{"compound": "rock-salt SnSe", "space_group": "Fm-3m", "system": "(110) surface, 12.6 Å film", "method": "DFT (LDA)", "calculated smallest direct gap [eV]": 0.359, "experiment": "bulk SnSe (Pnma): smallest direct gap 1.3 eV"}
{"compound": "orthorhombic silver lithium sulfide (AgLiS)", "space_group": "Cmcm", "system": "(100) face, 6.8 Å thick layer", "method": "DFT (LDA)", "average nearest-neighbour interatomic distance [Å]": 2.348, "z_max − z_min of the slab's atomic positions [Å]": 4.705, "shortest interatomic contact [Å]": 2.327}
{"compound": "W4S5Se3", "space_group": "Pm", "method": "DFT-HSE06", "calculated largest spacing between adjacent energy levels near the Fermi level [eV]": 1.387, "calculated highest occupied to lowest unoccupied eigenvalue gap [eV]": 1.387}
{"compound": "rutile VO2", "space_group": "P42/mnm", "system": "(100) face, 11.3 Å thick layer", "method": "DFT-PBEsol", "density of states within about 0.2 eV of the Fermi energy [states/eV per atom]": 0.472, "electron spin polarization in an energy window around E_F [%]": 79.63, "max. atomic spin moment m_s [μB]": 0.975}
{"compound": "rhombohedral copper chromium sulfide (CuCrS2)", "space_group": "R3m", "system": "(11-20) face, 3.5 Å thick layer", "method": "vdW-DF2", "max. atomic spin moment m_s [μB]": 3.058}
{"compound": "tetragonal copper oxide (Cu2O)", "space_group": "P42/nnm", "system": "neutral copper vacancy (V_Cu), (001) biaxial strain ε = +0.8%, 24-atom cell, Cu-rich limit", "method": "PET-OMat-S (machine-learned potential)", "E_form [eV]": 0.35}
{"compound": "tetragonal hafnium cobalt nickel silicide (HfCoNiSi2)", "space_group": "I-4m2", "system": "(100) face, 7.5 Å thick layer", "method": "DFT-PBE", "WF [eV]": 4.44}
{"compound": "aluminum nitride (AlN)", "system": "(10-10) surface slab, approximately 8 Å thick", "method": "HSE06@PBE", "calculated E_gap [eV]": 3.83}
{"compound": "PbSiC2", "space_group": "P3m1", "system": "(11-20) surface, 5.1 Å film", "method": "PW91", "surface energy σ [J/m²]": 0.84}
{"compound": "orthorhombic Ga3P2As", "space_group": "Imm2", "system": "(010) face, 17.5 Å thick layer", "method": "HSE06@PBE", "electron affinity [eV]": 4.01}
{"compound": "zinc-blende BP", "space_group": "F-43m", "system": "(110) face, 9.6 Å thick layer", "method": "DFT-PBE", "remark": "doubtful: it includes the strain energy of another functional's geometry", "surface energy σ [J/m²]": 2.02}
{"compound": "MoSTe", "space_group": "P-3m1", "system": "sheet, 2 layers", "method": "PET-OMat-S+D3(BJ) (machine-learned potential)", "cleaving energy [J/m²]": 0.50}
{"compound": "tetragonal ordered Al0.25In0.75", "space_group": "I4/mmm", "method": "DFT-r2SCAN", "remark": "doubtful", "density of states within about 0.4 eV of the Fermi energy [states/eV per atom]": 0.406}
{"compound": "ZrSSe", "space_group": "P3m1", "system": "sheet, 5 layers", "method": "HSE06@PBE", "remark": "doubtful", "ionization potential [eV]": 6.21}
{"compound": "orthorhombic ZrGeTe4", "space_group": "Cmc21", "method": "DFT-r2SCAN", "a-axis lattice constant [Å]": 4.034, "b [Å]": 16.77, "unit cell dimension c [Å]": 11.15, "experiment": "a = 3.986, b = 15.95, c = 11.021 Å (orthorhombic layered, single crystal XRD, on the paper's own axes)"}
{"compound": "tetragonal ordered AlAs0.5Sb0.5", "space_group": "P-4m2", "system": "(100) face, 19.1 Å thick layer", "method": "revTPSS", "electron affinity [eV]": 4.32}
{"compound": "W3Mo2", "system": "(100) film, about 13 Å thick ({211} on the underlying cubic axes), with Nb for the outermost W", "method": "WC", "density of states within about 0.2 eV of the Fermi energy [states/eV per atom]": 0.773}
{"compound": "trigonal Al6SbP2As3", "space_group": "P31m", "system": "(10-10) face, 12.0 Å thick layer", "method": "DFT-PBEsol", "average nearest-neighbour interatomic distance [Å]": 2.398, "z_max − z_min of the slab's atomic positions [Å]": 10.58, "shortest interatomic contact [Å]": 2.296}
{"compound": "tetragonal zirconium nitride (ZrN)", "space_group": "I4/mmm", "system": "neutral hydrogen in an interstitial position (H_i), biaxial ε_∥ = +3% on (001), 32 atoms/cell", "method": "DFT-PBE", "density of states within about 0.4 eV of the Fermi energy [states/eV per atom]": 0.335}
{"compound": "rhombohedral GaAl4As4Sb", "space_group": "R3m", "method": "DFT-PBE", "remark": "without LO-TO splitting", "maximum zone-center phonon frequency (no LO-TO splitting) [cm-1]": 367}
{"compound": "rhombohedral NbSSe", "space_group": "R3m", "system": "two-dimensional (2D) nanosheet, N = 4 layers", "method": "rev-vdW-DF2", "calculated E_gap [eV]": 0.00}
{"compound": "monoclinic BiSbS3", "space_group": "C2/m", "system": "two-dimensional (2D) nanosheet, number of layers: 1", "method": "DFT (LDA)", "formation energy [eV/atom]": -0.33}
{"compound": "tetragonal copper zinc hafnium sulfide (Cu2ZnHfS4)", "space_group": "I-4", "system": "silver-for-copper substitution (Ag_Cu) (site 1 of 2), site fraction 1/8", "method": "PET-OMat-S (machine-learned potential)", "substitution energy [eV]": 0.28}
{"compound": "SnSiGe2", "space_group": "Cm", "method": "PET-OMAD-S (machine-learned potential)", "average volume per atom [Å³/atom]": 24.5}
{"compound": "tetragonal zirconium titanium nitride (ZrTi2N3)", "space_group": "I4/mmm", "system": "(110) face, 8.8 Å thick layer", "method": "DFT-PBE", "average nearest-neighbour interatomic distance [Å]": 2.072, "z_max − z_min of the slab's atomic positions [Å]": 6.816, "shortest interatomic contact [Å]": 1.990}
{"compound": "monoclinic copper gallium aluminum oxide (Cu2GaAlO4)", "space_group": "C2/m", "system": "(010) face, 7.4 Å thick layer", "method": "MACE-MPA-0 (machine-learned potential)", "surface energy σ [J/m²]": 1.06}
{"compound": "trigonal GaAlPSb", "space_group": "P3m1", "method": "DFT-PBE", "remark": "without LO-TO splitting", "maximum zone-center phonon frequency (no LO-TO splitting) [cm-1]": 405}
{"compound": "AlIn3P2O10", "space_group": "P1", "method": "DFT-PBEsol", "remark": "doubtful: the cell and its end members may not have kept one structure", "ΔH_mix relative to In2PO5 (P-1) and Al2PO5 (P-1) [meV/atom]": 25.43}
{"compound": "tetragonal ZrTiSnSiO8", "space_group": "I-4m2", "method": "rigid-ion Morse (force field)", "average volume per atom [Å³/atom]": 12.0}
{"compound": "monoclinic ordered HfSe1.5S1.5", "space_group": "Pm", "method": "HSE06@PBE", "calculated smallest direct gap [eV]": 0.900}
{"compound": "SrPdCdGa2", "space_group": "P4/nmm", "method": "DFT-PBEsol", "average volume per atom [Å³/atom]": 21.2}
{"compound": "orthorhombic gallium aluminum arsenide (GaAl2As3)", "space_group": "Imm2", "method": "PBE+D4", "formation energy [eV/atom]": -0.39}